BeMgO2 [I-42d]
functional: PBEsol
remark: without LO-TO splitting
highest zone-center phonon: 712 cm-1

La2CdZnAs2O2 [P-4m2]
functional: MACE-MPA-0 (machine-learned potential)
remark: without LO-TO splitting
highest zone-center phonon: 399 cm-1

Co4PtPd2Ni3 [P4mm]
functional: MACE-MPA-0 (machine-learned potential)
remark: without LO-TO splitting
highest zone-center phonon: 233 cm-1

C2H6Br5SeTa [Cmc21]
functional: PET-OMat-S+D3(BJ) (machine-learned potential)
remark: without LO-TO splitting
highest zone-center phonon: 3108 cm-1

Ba2AgIn2O6 [C2/m]
functional: SevenNet-l3i5 (machine-learned potential)
remark: without LO-TO splitting
highest zone-center phonon: 550 cm-1

NaCu2LaAs2 [P-3m1]
functional: PET-OMAD-S (machine-learned potential)
remark: without LO-TO splitting
highest zone-center phonon: 211 cm-1

CH4N2O [P21212], at p = 0.5 GPa
functional: r²SCAN+D3(BJ)
remark: without LO-TO splitting
highest zone-center phonon: 3596 cm-1

C26H16 [P-1], at p = 1 GPa
functional: r²SCAN+D3(BJ)
remark: without LO-TO splitting
highest zone-center phonon: 3201 cm-1

TiAg2Al [P4/mmm]
functional: HSE06
remark: without LO-TO splitting
highest zone-center phonon: 233 cm-1

Ca4MgSe5 [R-3m]
functional: MACE-MPA-0 (machine-learned potential)
remark: without LO-TO splitting
highest zone-center phonon: 278 cm-1

Zr3In [P63/mmc]
functional: MACE-MPA-0 (machine-learned potential)
remark: without LO-TO splitting
highest zone-center phonon: 141 cm-1

CsRbPdGe2 [P-6m2]
functional: PET-OMat-S (machine-learned potential)
remark: without LO-TO splitting
highest zone-center phonon: 356 cm-1

Zr4CoGa3 [Pmm2]
functional: PET-OMat-S (machine-learned potential)
remark: without LO-TO splitting
highest zone-center phonon: 256 cm-1

HgZnSSe [R3m], +1.5% (0001) biaxial strain
functional: PET-MAD-S 1.6+D3(BJ) (machine-learned potential)
remark: without LO-TO splitting
highest zone-center phonon: 271 cm-1

Sc3In5 [Cmmm]
functional: PBEsol
remark: without LO-TO splitting
highest zone-center phonon: 230 cm-1

Ba2Fe2OSe2Br2 [I4/mmm]
functional: CHGNet 0.3.0 (machine-learned potential)
remark: without LO-TO splitting
highest zone-center phonon: 239 cm-1

Ru8Ge [I4/mmm]
functional: SevenNet-l3i5 (machine-learned potential)
remark: without LO-TO splitting
highest zone-center phonon: 231 cm-1

V4Co4Zn3Cu [I4mm]
functional: SevenNet-0 (machine-learned potential)
remark: without LO-TO splitting
highest zone-center phonon: 262 cm-1

Ga4Al2P3As3 [Pm]
functional: PET-OMat-S (machine-learned potential)
remark: without LO-TO splitting
highest zone-center phonon: 418 cm-1

CdZrN2 [I41/amd]
functional: PBEsol
remark: without LO-TO splitting
highest zone-center phonon: 505 cm-1

ZrSi5N8 [F-43m]
functional: GFN1-xTB (tight binding)
remark: without LO-TO splitting
highest zone-center phonon: 889 cm-1

IrRhGa4 [P4/mmm]
functional: PET-OMAD-S (machine-learned potential)
remark: without LO-TO splitting
highest zone-center phonon: 204 cm-1

CdAl2B6 [P6/mmm]
functional: SG4
remark: without LO-TO splitting
highest zone-center phonon: 926 cm-1

Co7Ni2 [P-31m]
functional: PBEsol
remark: without LO-TO splitting
highest zone-center phonon: 282 cm-1

TiIr4Ge3 [I4/mmm]
functional: PET-OMat-S (machine-learned potential)
remark: without LO-TO splitting
highest zone-center phonon: 244 cm-1

CO2 [P42/mnm], at p = 1 GPa
functional: HSE06+D3
remark: without LO-TO splitting
highest zone-center phonon: 2434 cm-1
expt.: CO2 (alpha-CO2 (cubic), Pa-3): highest zone-centre phonon 2344 cm⁻¹ (film, 65 K, infrared transmission spectroscopy)

Lu3C2 [P-3m1]
functional: PBEsol
remark: without LO-TO splitting
highest zone-center phonon: 540 cm-1

Li2CP2 [I4/mmm]
functional: PBEsol
remark: without LO-TO splitting
highest zone-center phonon: 1238 cm-1

MgV2S4 [Pnnm]
functional: PET-OMat-S (machine-learned potential)
remark: without LO-TO splitting
highest zone-center phonon: 448 cm-1

rorisite (CaFCl) [P4/nmm], +2.4% biaxial strain in the (001) plane
functional: PBEsol
remark: without LO-TO splitting
highest zone-center phonon: 327 cm-1

FePd [Pm-3m]
functional: PBEsol
remark: not the ground state; without LO-TO splitting
highest zone-center phonon: 184 cm-1

Au2Pb [Fd-3m]
functional: AM05
remark: without LO-TO splitting
highest zone-center phonon: 185 cm-1